Simulation summary

Q: What does HSE give for trigonal FeAcLiH6 [P3m1]?
A: The calculated band-gap energy is 2.82 eV.

Q: What does QSGW give for tetragonal SnHg2GeP4 [I-4]?
A: The calculated band-gap energy is 0.71 eV.

Q: What does GGA-PBEsol give for cubic AuPAs [P213]?
A: The calculated band-gap energy is 0.00 eV.

Task: estimate the HSE12s result for MoAl5 [P321].
Answer: calculated band-gap energy 0.00 eV

Q: What does WC give for trigonal In3Pd2 [P-3m1]?
A: The calculated band-gap energy is 0.00 eV.

Q: What does PBEsol+DMFT give for trigonal VRe2S4Te2 [P3m1]?
A: The calculated band-gap energy is 0.00 eV.

Task: estimate the HSEsol result for monoclinic ReNb2S3Se3 [Cm].
Answer: calculated band-gap energy 0.00 eV

Q: What does GGA-PBEsol give for cubic NaCs2NF6 [Fm-3m]?
A: The calculated band-gap energy is 2.87 eV.

Q: What does HSE06+D3 give for GaSF [P3m1]?
A: The calculated band-gap energy is 4.58 eV.

Task: estimate the GW (G₀W₀@HSE06) result for rhombohedral CuRb2Cs3SbP [R3m].
Answer: calculated band-gap energy 2.02 eV

Task: estimate the GGA-PBEsol result for monoclinic In5Cu2Ag [Cm] (-2.4% biaxial strain in the (001) plane).
Answer: calculated band-gap energy 0.00 eV

Task: estimate the HSE result for trigonal Sn4Rh [P3121].
Answer: calculated band-gap energy 0.00 eV

Q: What does DSH give for trigonal HgCd2MgTe4 [P3m1] (P3m1 order with 30% unlike pairs)?
A: The calculated band-gap energy is 1.19 eV.

Q: What does r²SCAN give for orthorhombic MnV11 [Immm]?
A: The calculated band-gap energy is 0.00 eV.

Q: What does HSE12s give for Sr3Ca3Pb10 [C2] (on the lattice of Sr3Ca3Sn10)?
A: The calculated band-gap energy is 0.00 eV.

Task: estimate the M06-HF result for In6P3AsSb2 [P3m1] (+2% uniaxial strain along [0001], other dimensions held).
Answer: calculated band-gap energy 4.04 eV

Q: What does SOGGA give for rhombohedral ZnSrSi2O6 [R-3] (on the lattice of SrZnC2O6)?
A: The calculated band-gap energy is 4.23 eV.

Q: What does HSE give for tetragonal GaIn3Sb4 [P4/mmm]?
A: The calculated band-gap energy is 0.00 eV.

Q: What does rMGGAC give for tetragonal GeSeS [P-4m2]?
A: The calculated band-gap energy is 0.78 eV.

Task: estimate the PBEsol+SOC result for hexagonal RuGe [P6/mmm] (on the lattice of FeGe).
Answer: calculated band-gap energy 0.00 eV
In the lab, unstrained RuGe (B20 cubic, P213) shows a band gap of 0.15 eV (ceramic, electrical resistivity).

Q: What does HSEsol give for tetragonal stannous selenide (SnSe) [P4/nmm]?
A: The calculated band-gap energy is 0.37 eV.
As measured, SnSe (orthorhombic GeS type, Pnma) has a band gap of 0.9 eV.

Q: What does HSE give for tetragonal Ga3BP4 [I-42m] (at 3 GPa)?
A: The calculated band-gap energy is 1.86 eV.

Task: estimate the HSE06+D3 result for triclinic C6H4F8N2O6 [P-1].
Answer: calculated band-gap energy 6.35 eV

Q: What does rev-vdW-DF2 give for trigonal V2WS2Se4 [P3m1] (spins ferromagnetic)?
A: The calculated band-gap energy is 0.00 eV.